First-principles data

Q: What does rVV10 give for C$_7$H$_7$Cl$_2$CuN$_7$ (#2) (at 1.5 GPa) (remark: doubtful: the cell isn't fully relaxed)?
A: The highest spin magnetic moment among all atomic sites is 0.530 μ_B.

Q: What does WC give for NaCrSe$_2$ (#164) (at 4.5 GPa)?
A: The highest spin magnetic moment among all atomic sites is 2.738 μ_B, the E$_{MAE}$ (easy axis > 0) is 0.004 meV atom⁻¹, the uniaxial magnetocrystalline anisotropy constant K$_u$ (positive for easy axis) is 0.030 MJ/m³ and the orbital moment m$_{orb}$ of the most strongly magnetic element is 0.003 μ_B.
Experiment gives NaCrSe2 (R-3m) at ambient pressure an ordered moment of 2.36 μB (for Cr, powder neutron diffraction).

Q: What does r2SCAN meta-GGA give for VAu$_4$ (#12) (+3.6% shear deformation between [010] and [100]) (remark: doubtful: the result may have an error that comes from the set-up or the analysis)?
A: The highest spin magnetic moment among all atomic sites is 2.424 μ_B.
In experiments on unstrained VAu4 (I4/m), the ordered moment is 1 μB (for V, pulsed-field magnetization).

Q: What does HSE12s give for MgV5O12 (C2) (+2% uniaxial strain along [100])?
A: The highest spin magnetic moment among all atomic sites is 2.322 μ_B, the strain energy per atom is 1.343 meV atom⁻¹ and the uniaxial stress σ (positive in tension) is 1.625 GPa.

Q: What does PBE+U give for Ca$_2$Co$_2$O$_5$ (#9)?
A: The highest spin magnetic moment among all atomic sites is 2.940 μ_B.

Q: What does v2-sregTM give for K$_2$PuCl$_6$ (#12)?
A: The highest spin magnetic moment among all atomic sites is 4.267 μ_B.

Task: estimate the WC result for TlAgMnSnCl$_6$ (#146) (with the lattice vectors of TlAgMnSnBr$_6$).
Answer: highest spin magnetic moment among all atomic sites 4.444 μ_B

Q: What does GGA-PBEsol give for ErTiSi (#129) (biaxially strained by +2.4% in the (110) plane)?
A: The highest spin magnetic moment among all atomic sites is 2.570 μ_B and the average in-plane stress (tensile positive) is 3.411 GPa.
As measured, unstrained ErTiSi (P4/nmm) has an ordered moment of 8.4 μB (for Er, 2 K, neutron powder diffraction).